First-principles data

rSCAN predicts that Sn8AuPd (#21) has a DOS within ~0.2 eV of EF of 0.376 states/eV per atom.
LDA predicts that InSc2N3 (#12) (-2.4% biaxial strain in the (001) plane, other dimensions held) has a directionally averaged hole effective mass (harmonic mean) of 0.449 m_0 and a mean biaxial stress (tension positive) of -14.46 GPa.
PBE gives VW4N5 (P-6m2) (-1.5% biaxial strain in the (0001) plane) a cell parameter a of 2.813 Å, a c of 14.38 Å, a calculated density of 14.43 g/cm³, an average nearest-neighbor distance of 2.154 Å, a minimum first-shell distance around N of 2.102 Å and a maximum first-shell bond length around nitrogen of 2.226 Å.
PET-OMat-S (machine-learned potential) predicts that NiRu3Si8 (#166) has an incompressibility of 157 GPa.
SevenNet-0 (machine-learned potential) predicts that Zr2LaNaO6 (#44) (+2.4% biaxial strain in the (001) plane) has a cell volume per atom of 14.3 Å³/atom.
PBEsol gives Ti2Au2Rb2PN3 (#42) a cell parameter a of 6.513 Å, a unit cell dimension b of 8.788 Å, a c of 16.48 Å, a calculated density of 5.167 g/cm³ and an average nearest-neighbor distance of 2.145 Å.
GFN1-xTB (tight binding) predicts that SnSi3 (#156) (+1.6% biaxial strain in the (0001) plane) has a cell volume per atom of 24.7 Å³/atom.
PBE gives Ni2CoFeB4 (#25) (Pmm2 order with 40% unlike pairs) a cell volume per atom of 8.0 Å³/atom.
PBEsol predicts that Ba2SrF6 (#164) (+3.38% shear strain between [0001] and [11-20]) has an electron effective mass m* of 0.49 m_0.
MACE-MPA-0 (machine-learned potential) gives Be3Mg (P-6m2) a minimum optical phonon frequency ω_min at the Γ point (imaginary modes negative) of 173.3 cm^-1.
PBEsol gives baddeleyite-type titanium dioxide a cell parameter a of 4.787 Å, a unit cell dimension b of 4.872 Å, a c of 5.005 Å, a calculated density of 4.615 g/cm³, an average nearest-neighbor distance of 1.917 Å and an angle β between the conventional lattice vectors a and c of 100.0 °. When TiO2 (P21/c) is measured, the density is 4.72 g/cm³ (akaogiite).
PET-MAD-S 1.6 (machine-learned potential) predicts that 1T-rhodium ditelluride has a cell volume per atom of 24.7 Å³/atom. When RhTe2 (Pa-3) is measured, the volume is 22.27 Å³/atom (diffraction).
PBEsol gives Mo2W (#69) (-1% uniaxial strain along [001]) a DOS within ~0.2 eV of EF of 0.541 states/eV per atom, an average band velocity magnitude at EF of 7.757 10⁵ m/s, a ΔE vs. the undeformed cell of 1.634 meV/atom and a uniaxial stress (tension positive) of -3.289 GPa.
PET-OMat-S (machine-learned potential) gives NiCuSe2 (#156) (-2% biaxial strain in the (0001) plane) a cell volume per atom of 18.5 Å³/atom.
r²SCAN predicts that Cd2Cl3Br (P-6m2) has an E_f of -1.13 eV per atom.
PBEsol predicts that VSi5C6 (P-4m2) has a cell volume per atom of 10.5 Å³/atom.
PBE+D3(BJ) predicts that Mo2PTe2 (#166) has an E_f of -0.19 eV per atom.
PET-MAD-S 1.6 (machine-learned potential) predicts that Na2TiCl6 (Fm-3m) has a cell volume per atom of 24.5 Å³/atom.
PET-MAD-S 1.6 (machine-learned potential) gives CuPdLa2Sb4 (#115) (+1.5% biaxial strain in the (001) plane) a ΔE vs. the undeformed cell of 2.875 meV/atom and a mean biaxial stress (tension positive) of 1.230 GPa.
HSE06@PBE predicts that Hf2N2S (#194) (-1.5% biaxial strain in the (0001) plane) has a theoretical VBM–CBM gap of 1.91 eV.
PBE predicts that TiWO4 (#14) has an E_f of -2.41 eV per atom.
HSE06@PBE gives wurtzite beryllium telluride (#186) a theoretical VBM–CBM gap of 2.83 eV. As measured, BeTe (zinc blende, F-43m) has a band gap of 2.8 eV (300 K, indirect, optical reflection).
PBE gives NbTaO5 (#11) (+0.8% biaxial strain in the (001) plane) a theoretical minimum direct band gap of 2.978 eV.
PET-OMat-S (machine-learned potential) gives Ni4AgCuSn2 (P4/mmm) (-1% uniaxial strain along [100]) a cell volume per atom of 14.0 Å³/atom.
PW91 predicts that IrNa4O4 (#87) (-3.6% uniaxial strain along [110]) has a net magnetic moment μ of 0.33 μ_B/atom.
PBEsol predicts that Hf2SSe2Te (#156) (P3m1 order with 30% unlike pairs) has a DOS within ~0.4 eV of EF of 0.188 states/eV per atom.
vdW-DF-C09 predicts that FeB-type TiSi (Pnma) (+2.4% uniaxial strain along [001], other dimensions held) has a DOS within ~0.2 eV of EF of 0.322 states/eV per atom.
PBE predicts that SiGe (#187) (at 2 GPa) has a volume change of -2.492 %.
PET-OMat-S (machine-learned potential) predicts that Ni2Pt3Fe (#10) (remark: without LO-TO splitting) has a highest phonon wavenumber at q = 0 (without LO–TO splitting) of 268 cm^-1.
PET-MAD-S 1.6 (machine-learned potential) predicts that Ga6P2AsSb3 (#6) has a cell volume per atom of 24.8 Å³/atom.
PET-OMat-S (machine-learned potential) gives Pb7S4Se3 (#166) (R-3m order with 29% unlike pairs) a cell volume per atom of 28.3 Å³/atom.
PET-OMat-S (machine-learned potential) gives BaLa2Zr (P-6m2) (remark: without LO-TO splitting) a highest phonon wavenumber at q = 0 (without LO–TO splitting) of 133 cm^-1.